{"compound": "Ni6ScAsP3", "space_group": "P-6m2, #187", "system": "-2.4% [0001] uniaxial strain", "method": "GGA-PBE", "a-axis lattice constant [Å]": 6.763, "unit-cell edge length c [Å]": 3.466, "crystallographic density D_x [g cm⁻³]": 6.833, "avg. NN distance r_NN [Å]": 2.321, "minimum first-shell distance around Ni [Å]": 2.205, "maximum first-shell bond length around nickel [Å]": 2.761}
{"compound": "Al2AgCo", "space_group": "P4/mmm, #123", "method": "GGA-PBEsol", "net magnetization [μB per atom]": 0.12}
{"compound": "CaH12O6Br2", "space_group": "P321, #150", "system": "[0001] axis strained by +1%, remaining dimensions unchanged", "method": "HSE06@PBE", "calculated energy band gap [eV]": 5.50}
{"compound": "orthorhombic lanthanum orthotantalate", "method": "PBE0@PBE", "calculated direct gap E_g,dir [eV]": 6.053}
{"compound": "PbGeC2", "space_group": "P-4m2, #115", "method": "GGA-PBEsol", "cell volume per atom [Å³ per atom]": 14.8}
{"compound": "LiGeNbO5", "space_group": "Pnma", "method": "GGA-PBE", "calculated direct gap E_g,dir [eV]": 3.729}
{"compound": "AlGaTi2", "space_group": "Pmm2, #25", "method": "DFT-LDA", "DOS within ~0.4 eV of E_F [states/eV per atom]": 0.787}
{"compound": "Zn3HgSe4", "space_group": "P3m1, #156", "method": "PBE+D3", "remark": "doubtful: the gap is so narrow that the bands may be inverted", "conduction-band effective mass [mₑ]": 0.05}
{"compound": "NbHfPb2O6", "space_group": "P4/mmm, #123", "system": "-3% [100] uniaxial strain", "method": "DFT-LDA", "DOS within ~0.2 eV of E_F [states/eV per atom]": 0.339, "strain energy [meV/atom]": 13.98, "uniaxial stress (tension positive) [GPa]": -11.68}
{"compound": "Zr2Sr3O7", "space_group": "I4/mmm, #139", "system": "cell parameters taken from Sr3Ti2O7", "method": "GGA-PBE", "avg. NN distance r_NN [Å]": 2.116, "average of the 6 shortest interatomic distances from the Zr site [Å]": 2.002}
{"compound": "tungsten(IV) selenide", "system": "free-standing 2D crystal", "method": "r²SCAN", "electron affinity (EA) [eV]": 3.69}
{"compound": "TaZnLi2O4", "space_group": "P-6m2, #187", "method": "PET-OMat-S (machine-learned potential)", "G_Hill [GPa]": 53.81, "Hill-averaged Young's modulus [GPa]": 140.3, "elastic constant C11 [GPa]": 210.8, "elastic constant C12 [GPa]": 135.6, "elastic constant C13 [GPa]": 58.61, "elastic constant C33 [GPa]": 174.3}
{"compound": "Bi3TeSe2", "space_group": "P-3m1", "method": "GFN1-xTB (tight binding)", "G_Hill [GPa]": 19.93, "Hill-averaged Young's modulus [GPa]": 53.41, "elastic constant C11 [GPa]": 86.06, "elastic constant C12 [GPa]": 39.16, "elastic constant C13 [GPa]": 46.49, "elastic constant C33 [GPa]": 66.74}
{"compound": "AlCoMnSi", "space_group": "F-43m, #216", "system": "-0.75% [111] uniaxial strain", "method": "PET-OMat-S (machine-learned potential)", "cell volume per atom [Å³ per atom]": 11.1}
{"compound": "Ge2ZrTiO6", "space_group": "P4/mmm, #123", "method": "GGA-PBE", "minimum optical phonon frequency ω_min at the Γ point (imaginary modes negative) [cm⁻¹]": -249.7}
{"compound": "Ga7P6As", "space_group": "Imm2, #44", "system": "-2% [100] uniaxial strain", "method": "GGA-PBE", "cell volume per atom [Å³ per atom]": 21.0}
{"compound": "2H-WS2", "space_group": "P63/mmc", "method": "DFT-LDA", "incompressibility [GPa]": 70, "experimental value": "bulk modulus = 61 GPa"}
{"compound": "ZrTi5N6", "space_group": "C2/m", "method": "GGA-PBE", "DOS within ~0.4 eV of E_F [states/eV per atom]": 0.415}
{"compound": "Fe3MnPtNi", "space_group": "P3m1", "method": "MACE-MPA-0 (machine-learned potential)", "minimum optical phonon frequency ω_min at the Γ point (imaginary modes negative) [cm⁻¹]": 80.43}
{"compound": "AuFeOS", "space_group": "Cmme", "method": "GGA-PBE", "crystallographic density D_x [g cm⁻³]": 8.034, "avg. NN distance r_NN [Å]": 2.346, "a-axis lattice constant [Å]": 5.527, "b-axis lattice constant [Å]": 5.559, "unit-cell edge length c [Å]": 8.095, "average of the 13 shortest interatomic distances from the S site [Å]": 2.953}
{"compound": "Co6NiMn", "space_group": "P4/mmm, #123", "method": "MEAM (force field)", "cell volume per atom [Å³ per atom]": 11.1}
{"compound": "InSbPAs", "space_group": "Pmm2", "method": "WC", "E_form [eV/atom]": 0.00}
{"compound": "CsICl2", "space_group": "R-3m", "method": "DFT-LDA", "cell volume per atom [Å³ per atom]": 31.4, "experimental value": "volume = 35.27 Å³/atom (diffraction)"}
{"compound": "fcc cobalt metal", "system": "opposite spins on successive (001) layers", "method": "GGA-PBE", "crystallographic density D_x [g cm⁻³]": 9.536, "avg. NN distance r_NN [Å]": 2.439, "experimental value": "Co (fcc, Fm-3m): density = 8.8 g/cm³ (298 K)"}